{"compound": "orthorhombic Ti₃GeO₈", "space_group": "Cmmm, no. 65", "method": "DFT-PBEsol", "lowest zone-center optical phonon frequency (negative if imaginary) [cm^-1]": -115.8}
{"compound": "antiperovskite La₃InN", "method": "DFT-PBE", "DOS near EF (about ±0.2 eV) [states/eV per atom]": 0.515}
{"compound": "A15 Mo3Si", "space_group": "Pm-3n", "method": "LAK", "DOS near EF (about ±0.2 eV) [states/eV per atom]": 0.447}
{"compound": "monoclinic diarsenic triselenide", "space_group": "C2/m, no. 12", "system": "+2% equibiaxial strain in (100), other strain components zero", "method": "PBE+D3(BJ)", "lowest zone-center optical phonon frequency (negative if imaginary) [cm^-1]": 47.85}
{"compound": "TaSiGe2", "space_group": "R3m", "method": "LDA+SOC", "remark": "doubtful: it includes the strain energy of another functional's geometry", "formation energy [eV per atom]": 0.6}
{"compound": "cubic intermetallic Mg₂AgCd", "space_group": "Fm3̄m, no. 225", "method": "PBE+D4", "theoretical band gap Eg [eV]": 0.0}
{"compound": "cuprostibite (dicopper antimonide)", "system": "-1.5% (001) biaxial strain", "method": "WC", "DOS near EF (about ±0.2 eV) [states/eV per atom]": 0.322}
{"compound": "tetragonal copper monochloride", "space_group": "P4/nmm, no. 129", "method": "MACE-MPA-0 (machine-learned potential)", "cell volume per atom [Å3/atom]": 23, "experiment": "CuCl (P63mc): volume 21.25 Å³/atom (diffraction)"}
{"compound": "Ti2CSi", "space_group": "R-3m", "system": "+1.6% biaxial strain in the (0001) plane", "method": "DFT-PBEsol", "strain component in the direction normal to (0001) [%]": -1.073}
{"compound": "tetragonal intermetallic Mn₂GaAl₂Pb", "space_group": "P4mm, no. 99", "method": "PET-OMat-S (machine-learned potential)", "formation energy [eV per atom]": 0.0}
{"compound": "tetragonal Cu₆RuPdN₂ (copper ruthenium palladium nitride)", "space_group": "P4/mmm, no. 123", "method": "SevenNet-l3i5 (machine-learned potential)", "formation energy [eV per atom]": 0.3}
{"compound": "CdI2-type platinum(IV) selenide", "method": "DFT (LDA)", "remark": "without LO-TO splitting", "highest-frequency Γ mode without LO–TO splitting [cm^-1]": 219}
{"compound": "cubic KSF", "space_group": "Fm3̄m, no. 225", "system": "+3% uniaxial deformation along [111]", "method": "DFT (LDA)", "strain-induced change in total energy [meV/atom]": 1.045, "uniaxial stress (+ tensile, − compressive) [GPa]": 1.113}
{"compound": "orthorhombic B₃P₂N", "space_group": "Cmc2₁, no. 36", "method": "GFN1-xTB (tight binding)", "cell volume per atom [Å3/atom]": 10}
{"compound": "trigonal Ga₂NAs", "space_group": "P3m1, no. 156", "system": "+2% uniaxial deformation along [112̄0]", "method": "DFT-PBE", "DOS near EF (about ±0.2 eV) [states/eV per atom]": 0.138, "strain-induced change in total energy [meV/atom]": 2.300, "uniaxial stress (+ tensile, − compressive) [GPa]": 1.999}
{"compound": "monoclinic intermetallic CoPdNi₂", "space_group": "C2/m, no. 12", "system": "ε = +2% along [100], all other strain components zero", "method": "DFT-PBEsol", "theoretical band gap Eg [eV]": 0.0}
{"compound": "half-Heusler hafnium nickel stannide", "system": "-1.5% uniaxial deformation along [111]", "method": "DFT-PBE", "lattice parameter a [angstrom]": 6.101, "ρ_calc [g cm⁻³]": 10.41, "nearest-neighbor distance averaged over all atoms [angstrom]": 2.614, "distance from nickel to the closest atom in its first coordination shell [angstrom]": 2.612, "maximum first-shell Ni–neighbour separation r_max [angstrom]": 2.652, "mean lateral strain ε_lat [%]": 0.396, "experiment": "unstrained HfNiSn (AgAsMg type, F-43m): density 10.5 g/cm³ (powder, X-ray density); unstrained HfNiSn (half-Heusler, F-43m): a = 6.08 Å (synchrotron powder XRD)"}
{"compound": "monoclinic SiCO₄", "space_group": "C2, no. 5", "system": "external pressure of 7.5 GPa", "method": "DFT-PBE", "cell volume per atom [Å3/atom]": 11}
{"compound": "orthorhombic Ti₃MoCN₃", "space_group": "Amm2, no. 38", "system": "-1% (001) biaxial strain", "method": "GFN1-xTB (tight binding)", "cell volume per atom [Å3/atom]": 9}
{"compound": "YSc3O6", "space_group": "R3", "system": "+0.8% uniaxial strain along [0001]", "method": "DFT-PBEsol", "remark": "doubtful", "hole effective mass (harmonic mean over directions) [m_e]": 1.116}
{"compound": "ScGaMgO4", "space_group": "R3m", "method": "WC", "remark": "doubtful: it includes the strain energy of another functional's geometry", "formation energy [eV per atom]": -2.8}
{"compound": "rhombohedral Ga₂AlBP₄", "space_group": "R3m, no. 160", "method": "DFT-PBEsol", "cell volume per atom [Å3/atom]": 18}
{"compound": "YSc5N6", "space_group": "C2/m", "method": "TPSS", "remark": "doubtful: the gap is so narrow that the bands may be crossed or inverted", "theoretical minimum direct band gap [eV]": 0.399}
{"compound": "rhombohedral Hg₂Zn₅S₆Se", "space_group": "R3m, no. 160", "method": "DFT-PBE", "cell volume per atom [Å3/atom]": 22}
{"compound": "Cs6OCl4", "space_group": "R-3c", "system": "+0.8% uniaxial strain along [11-20]", "method": "RPBE", "theoretical minimum direct band gap [eV]": 2.525}
{"compound": "TaNbCrN3", "space_group": "Imm2", "method": "DFT-PBEsol", "lattice parameter a [angstrom]": 3.049, "b-axis lattice constant [angstrom]": 4.286, "cell length c [angstrom]": 9.105, "ρ_calc [g cm⁻³]": 10.27, "nearest-neighbor distance averaged over all atoms [angstrom]": 2.101}
{"compound": "anatase HfO2", "space_group": "I41/amd", "system": "-0.5% biaxial strain in the (001) plane", "method": "GW (G0W0@PBEsol)", "theoretical minimum direct band gap [eV]": 6.807, "experiment": "unstrained HfO2 (phase not stated): smallest direct gap 5.9 eV"}
{"compound": "trigonal Ge₃Pb₅C₅Sn₃", "space_group": "P3m1, no. 156", "method": "rSCAN", "remark": "doubtful: it includes the strain energy of another functional's geometry", "formation energy [eV per atom]": 1.0}
{"compound": "MoVS₄ (molybdenum vanadium sulfide)", "system": "2D slab", "method": "WC", "theoretical band gap Eg [eV]": 0.0}
{"compound": "monoclinic Mo₄SSe₇", "space_group": "Cm, no. 8", "method": "HSE06@PBE", "theoretical minimum direct band gap [eV]": 1.590}
{"compound": "tetragonal Sr₂HfTiO₆ (strontium hafnium titanium oxide)", "space_group": "P4/mmm, no. 123", "system": "-0.5% (100) biaxial strain", "method": "DFT-PBEsol", "me* [m_e]": 0.61}
{"compound": "hexagonal CdIn₂GeO₆", "space_group": "P6̄m2, no. 187", "method": "MACE-MPA-0 (machine-learned potential)", "remark": "without LO-TO splitting", "highest-frequency Γ mode without LO–TO splitting [cm^-1]": 724}